Simulation summary

| crystal | symmetry | case | functional | computed energy gap [eV] | measured |
|---|---|---|---|---|---|
| AcGaO₃ | Imma | - | HSE06 | 4.9 | - |
| ordered LiI₀.₄Br₀.₆ | I4/mmm | - | r2SCAN+D4 | 5.0 | - |
| rhombohedral LaOF | R-3m | - | HSE06 | 5.8 | - |
| Li₂PdH₄ | Cmce | - | r2SCAN | 1.2 | - |
| perite (PbBiO₂Cl) | - | - | HSE06 | 3.2 | optical gap 2.45 eV (at an unstated temperature, by diffuse reflectance, on a powder) |
| SrInPbH | P3m1 | - | HSE06 | 0.3 | - |
| SrZnSnSe₄ | I222 | start: r²SCAN | GW (G0W0@r2SCAN) | 2.9 | SrZnSnSe4 (orthorhombic): band gap 2.14 eV |
| layered LiCrO₂ | R3̄m | - | HSE06 | 5.0 | - |
| Ir₂MoGa | I4/mmm | - | r2SCAN | 0.0 | - |
| Bi(CO₃)F | Pnma | - | HSE06 | 5.0 | - |
| SrGe2P2 | P42mc | - | HSE06 | 1.1 | - |
| Sr2BiTaO6 | P-1 | - | HSE06 | 3.8 | - |
| ordered Hg₀.₂₅Zn₀.₇₅S | I4̄2m | - | HSE06 | 2.4 | - |
| CsNO3 | Pmmn | - | G0W0 with spin-orbit coupling | 7.2 | - |
| Ba2HfPoO6 | Fm-3m | - | HSE06 | 4.1 | - |
| Zn₂(NH₂)Cl₃ | C2 | - | r2SCAN+rVV10 | 4.2 | - |
| Zr₃Cu₄Zn | P4/mmm | no spin | r2SCAN | 0.0 | - |
| Cs₂KYF₆ | Fm3̄m | - | r2SCAN+rVV10 | 7.6 | - |
| CeNiBN | P4/nmm | - | r2SCAN | 0.0 | - |
| K₆PdTe₂ | P6̄2m | - | r2SCAN | 1.6 | - |
| Cs₂NaAsF₆ | Fm3̄m | - | G0W0 with spin-orbit coupling | 7.8 | - |
| AlSn₂TaO₆ | R3m | - | HSE06 | 3.0 | - |
| CsLi₂P | Pmmn | - | r2SCAN | 1.3 | - |
| SrMgSn | Pnma | - | HSE06 | 0.0 | - |
| Al2Ti3S6Cl6 | P-31m | - | r2SCAN+D4 | 0.3 | - |
| Cr₂Se₂S | C2/m | - | r2SCAN | 0.3 | - |
| Pb₂(CO₃)F₂ | Cm | - | HSE06 | 4.0 | - |
| V₂O₅ | P1̄ | - | r2SCAN | 1.9 | V2O5 (Pmmn): optical gap 2.31 eV (powder, diffuse reflectance) |
| SnO | P2₁3 | - | HSE06 | 2.8 | SnO (P4/nmm): band gap 0.7 eV |
| Lu2InGa3O9 | P63cm | - | DD-r2SCANH with spin-orbit coupling | 5.3 | - |
| RbCdSb | P63/mmc | - | HSE06 | 0.8 | - |
| rock-salt TiN | - | - | PBEsol | 0.0 | band gap 0 eV (rock-salt (B1), a metal, no gap) |